VTaN2 (space group P-3m1) by MACE-MPA-0 (machine-learned potential) -> mean atomic volume 10 A^3/atom
WMo3O8 (space group #65) by RPBE -> mean atomic volume 11 A^3/atom
Ti5Fe3NiSb4 (space group #160) by DFT-PBE -> mean atomic volume 17 A^3/atom
cubic Cs2AgInBr6 by DFT-PBE -> mean atomic volume 35 A^3/atom
CdHgSTe (space group #25), +1% (001) biaxial strain by Stillinger-Weber (force field) -> mean atomic volume 29 A^3/atom
AlGa3N4 (space group #156), uniaxial strain ∥ [11-20]: -2.25% by DFT-r2SCAN -> mean atomic volume 11 A^3/atom
pyrite-type CdS2 (space group #205) by DFT-PBEsol -> mean atomic volume 21 A^3/atom
ZrTa2Si6 (space group C222), -1.6% biaxial strain in the (010) plane by DFT-PBE -> mean atomic volume 15 A^3/atom
Li3Fe3PdO8 (space group #166), -1.6% (0001) biaxial strain by DFT-r2SCAN -> mean atomic volume 10 A^3/atom
CoRu3Si8 (space group #166) by DFT-PBE -> mean atomic volume 15 A^3/atom
Ga4TeSe2S (space group #160), -1.2% (0001) biaxial strain by PBE+D3(BJ) -> mean atomic volume 25 A^3/atom
V4Mn3AgO12 (space group #12) by PBE+U -> mean atomic volume 11 A^3/atom
TiCoGe (space group P-62m), -0.75% biaxial strain in the (0001) plane by MACE-MPA-0 (machine-learned potential) -> mean atomic volume 14 A^3/atom
Cu3Zn2Al5 (space group #8), uniaxial strain ∥ [001]: +2.4% by PET-OMAD-S (machine-learned potential) -> mean atomic volume 15 A^3/atom
Sn6S (space group #163) by GFN1-xTB (tight binding) -> mean atomic volume 20 A^3/atom
Au (space group Fm-3m) by DFT-r2SCAN -> mean atomic volume 18 A^3/atom [experimental value: volume = 16.96 Å³/atom (diffraction)]
HfTi3Si2Ge2 (space group #6), 3 GPa by MACE-MPA-0 (machine-learned potential) -> mean atomic volume 16 A^3/atom
IrAl2 (space group #225) by PET-OMat-S (machine-learned potential) -> mean atomic volume 17 A^3/atom
SnSi5C6 (space group #8), +1.2% (001) biaxial strain by PET-OMAD-S (machine-learned potential) -> mean atomic volume 11 A^3/atom
β-Na3SbS4, uniaxial strain ∥ [111]: +2% by DFT-PBEsol -> mean atomic volume 22 A^3/atom [experimental value: unstrained Na3SbS4 (P-421c): volume = 23.39 Å³/atom (diffraction)]
wurtzite MgO (space group #186), -1% (10-10) biaxial strain by r2SCAN+D3(BJ) -> mean atomic volume 11 A^3/atom [experimental value: unstrained MgO (Fm-3m): volume = 9.34 Å³/atom (diffraction)]
Ti3Nb2N5 (space group #71), +2% (001) biaxial strain by DFT-r2SCAN -> mean atomic volume 10 A^3/atom
NaBaZrTaO6 (space group #216) by optB88-vdW -> mean atomic volume 14 A^3/atom
BaSrTi2O6 (space group Pmm2), +1.5% uniaxial strain along [100] by rigid-ion Morse (force field) (remark: doubtful) -> mean atomic volume 13 A^3/atom